Calculated properties

compound; space group; case; functional; remark; result; experimental value
scheelite-type WSrO4; -; +1.5% uniaxial deformation along [110]; DFT-r2SCAN; doubtful; conduction-band effective mass 2.96 m_0; -
Bi2RuKO6; R3; -; DFT-PBEsol; -; calculated E_g 0.00 eV; -
Mg2Be4Se3Te3; P3m1; on the lattice of Cd2Be4Se3Te3; DFT-HSE06; doubtful: two programs disagree under PBEsol; conduction-band effective mass 0.24 m_0; -
Sr2Ca2AsBiO; I4mm; +3% (110) biaxial strain; DFT-r2SCAN; -; conduction-band effective mass 0.25 m_0; -
Li2Rh3; R-3m; -; DFT-r2SCAN; -; mean density of states in a window of roughly ±0.2 eV centred on E_F 0.878 states/eV per atom; -
Cu2CoI4; Fmm2; +2.25% biaxial strain in the (001) plane, other dimensions held; DFT-PBEsol; -; net spin moment 0.00 μB/atom; -
ordered K0.75Rb0.25Cl2F; I4/mmm; -; DFT-PBEsol; -; average volume per atom 24.7 A^3/atom; -
Ni7Hf; P-6m2; -; DFT-PBEsol; -; average volume per atom 11.4 A^3/atom; -
CuCoC4N4Se4; I-4; -; DFT-PBEsol; -; ΔE_f 0.41 eV per atom; -
AlNi2Li; P4/mmm; -; DFT-PBEsol; -; K_0 112 GPa; -
Nb3ScYC4; Cm; +2.4% (001) biaxial strain; DFT-r2SCAN; -; "a-axis length 10.92 Å; lattice parameter b 3.286 Å; unit cell dimension c 8.047 Å; crystallographic density D_x 6.044 g/cc; ⟨d_NN⟩ 2.194 Å; minimum first-shell distance around Sc 2.277 Å"; -
CoFeRu4Sc6; P4/mmm; +1% uniaxial deformation along [100]; DFT-r2SCAN; doubtful; average volume per atom 16.4 A^3/atom; -
tetragonal beta-Bi2O3; -; -1% (001) biaxial strain; DFT-r2SCAN; -; conduction-band effective mass 0.32 m_0; -
beta-Li3N; P6_3/mmc; -; DFT-HSE06; -; average volume per atom 8.3 A^3/atom; Li3N (P6/mmm): volume 11.36 Å³/atom (diffraction)
Sn2CdPbS4; I4/mmm; -; DFT-r2SCAN; -; average volume per atom 24.0 A^3/atom; -
Sn2CdPb5Se8; Cm; -; DFT (LDA); doubtful: it includes the strain energy of another functional's geometry; ΔE_f -0.53 eV per atom; -
LiBSe2; I-42d; -1% uniaxial deformation along [001]; DFT-r2SCAN; -; conduction-band effective mass 0.40 m_0; -
TaMn2In; P4/mmm; -; PET-OMat-S (machine-learned potential); without LO-TO splitting; ω_max(Γ) 204 cm-1; -
Co2Pt2Cu3; R3m; -; MACE-MPA-0 (machine-learned potential); -; K_0 178 GPa; -
AlCoGe; P4/nmm; -; MACE-MPA-0 (machine-learned potential); -; "VRH shear modulus G 67.56 GPa; VRH Young's modulus 174.2 GPa; elastic tensor component C11 220.5 GPa; elastic tensor component C12 53.77 GPa; elastic tensor component C13 104.2 GPa; elastic tensor component C33 323.3 GPa"; -
In3NP2; P3m1; -; PET-OMat-S (machine-learned potential); -; ΔE_f 0.00 eV per atom; -
Al4Ni5W; P4/mmm; -; DFT-r2SCAN; -; average volume per atom 12.0 A^3/atom; -
CO2; Pbcn; at 1 GPa; r²SCAN+D3(BJ); doubtful; directionally averaged hole effective mass (harmonic mean) 2.647 m_0; -
ordered Ta0.25Nb0.75B; Pm-3m; -1.6% uniaxial deformation along [110]; r²SCAN+D3(BJ); -; average volume per atom 11.9 A^3/atom; -
β1-Ni3Si; -; +2% biaxial (110) strain at constant perpendicular cell length; MS2; -; calculated E_g 0.00 eV; unstrained Ni3Si (Pm-3m): band gap 0 eV (metallic, no gap)
Cd6S3Se2Te; R3m; -; DFT-HSE06; -; calculated lowest direct bandgap 0.786 eV; -
ordered HgSn0.5Si0.5P2; Ama2; -; PET-MAD-S 1.6+D3(BJ) (machine-learned potential); -; ΔE_f -0.03 eV per atom; -
AlNi7Ge2; I4/mmm; +1.5% biaxial (001) strain at constant perpendicular cell length; DFT-r2SCAN; -; calculated E_g 0.00 eV; -
GaAl5N5As; P1; -; PET-MAD-S 1.6 (machine-learned potential); -; average volume per atom 12.2 A^3/atom; -
Nb2Ti4W2Ta; C2/m; -; N12; doubtful: it includes the strain energy of another functional's geometry; ΔE_f 0.01 eV per atom; -
Al7PSb6; I-4m2; +1% uniaxial deformation along [100]; DFT-r2SCAN; -; "strain energy 0.798 meV per atom; uniaxial stress (+ tensile, − compressive) 0.897 GPa"; -
B7N3P3As; Imm2; -; DFT-HSE06; -; calculated E_g 1.20 eV; -